Calculated properties

PBE run on Ge1 Si1 Sn1 (space group No. 44) finished: volume = 26.5 Å³ per atom
LDA run on h-yttrium orthoferrite (space group No. 194), +4.5% biaxial strain in the (0001) plane (remark: not the ground state; doubtful) finished: volume = 12.0 Å³ per atom [experiment: unstrained YFeO3 (Pnma): volume = 11.19 Å³/atom (diffraction)]
PET-OMat-S (machine-learned potential) run on Co1 Ni1 Pt2 Si4 (space group No. 6), +2% uniaxial strain along [001] finished: volume = 13.6 Å³ per atom
vdW-DF-cx run on Al3 Ir1 Ni1 Ru1 (space group No. 156) finished: volume = 13.0 Å³ per atom
PET-OMat-S (machine-learned potential) run on Ge3 La1 Rh1 (space group No. 107) finished: volume = 20.3 Å³ per atom
PET-MAD-S 1.6 (machine-learned potential) run on N4 Nb2 Ta1 Zr1 (space group No. 160) finished: volume = 11.2 Å³ per atom
PBE run on CuAlTe2 (space group R-3m) finished: volume = 22.7 Å³ per atom
MACE-MPA-0 (machine-learned potential) run on LuVIn (space group Fmm2), -1.5% biaxial strain in the (010) plane finished: volume = 21.1 Å³ per atom
PET-OMat-S (machine-learned potential) run on Fe3 Ru1 Sn4 (space group No. 146) finished: volume = 17.2 Å³ per atom
PET-MAD-S 1.6 (machine-learned potential) run on niobium phosphide (space group No. 194), started as NiAs type finished: volume = 15.9 Å³ per atom
LDA run on O5 W1 Zr1 (space group No. 38) finished: volume = 14.0 Å³ per atom
PET-MAD-S 1.6 (machine-learned potential) run on Pb6C5Ge (space group R3) finished: volume = 20.9 Å³ per atom
PBE run on CuCd2ZnO4 (space group Pm) finished: volume = 14.3 Å³ per atom
PBEsol run on C5 Nb4 Ti4 (space group No. 8), +3.6% biaxial strain in the (001) plane finished: volume = 13.1 Å³ per atom
MEAM (force field) run on Cu1 Pt1 (space group No. 99), -1.5% uniaxial strain along [100] finished: volume = 13.5 Å³ per atom
vdW-DF-cx run on Mo1 N2 Ti1 (space group No. 25) finished: volume = 9.7 Å³ per atom